Simulation summary

Ti6C [P-31m, trigonal] was studied in MS0, where its volume equals 15.9 Å³ per atom.
LaCsGe2O6 [P4/mmm, tetragonal] was studied in PBEsol, where its volume equals 11.9 Å³ per atom.
tetragonal tungsten bronze Nb5LaK2O15 [P4/mbm, tetragonal] was studied in r²SCAN, where its volume equals 13.6 Å³ per atom.
Within PBEsol, FeSi-type chromium monogermanide is found to have a volume of 13.0 Å³ per atom.
Ge4Si3C [R3m, rhombohedral] was studied in GFN1-xTB (tight binding), where its volume equals 20.6 Å³ per atom.
Within PET-OMat-S (machine-learned potential), Ti3Y5N8 [R-3m, rhombohedral] (uniaxial strain ∥ [1-100]: +1.6%) is found to have a volume of 12.7 Å³ per atom.
Within r²SCAN, CuAg8Sb3 [P3m1, trigonal] is found to have a volume of 19.8 Å³ per atom.
Within BEEF-vdW, C10H16N2O2 [P-1] (at 1 GPa) is found to have a volume of 8.4 Å³ per atom. Measurements on C10H16N2O2 (P-1) at ambient pressure find a volume of 8.25 Å³/atom (150 K, diffraction).
ordered BBr1.5I1.5 [P-6, hexagonal] (pressure: 3 GPa) was studied in MACE-MPA-0+D3(BJ) (machine-learned potential), where its volume equals 30.4 Å³ per atom.
B5P2AsSb2 [Imm2, orthorhombic] was studied in r²SCAN, where its volume equals 14.5 Å³ per atom.
Within MS0, SnAu2Ga2 [P3m1, trigonal] is found to have a volume of 20.7 Å³ per atom.
SrRuS3 [Pnma] was studied in HSE06 (remark: doubtful), where its volume equals 20.0 Å³ per atom.
Within r²SCAN, Hg2CdS3 [Cc, monoclinic] is found to have a volume of 25.9 Å³ per atom.
Within MACE-MPA-0 (machine-learned potential), Zn5MgTe6 [P3m1, trigonal] is found to have a volume of 30.7 Å³ per atom.
RhMo [P4/mmm, tetragonal] (ε_biax = -2.4% in the (001) plane) was studied in PET-OMat-S (machine-learned potential), where its volume equals 14.3 Å³ per atom.
Ni2PdSi2 [I4/mmm, tetragonal] was studied in SevenNet-0 (machine-learned potential), where its volume equals 13.0 Å³ per atom.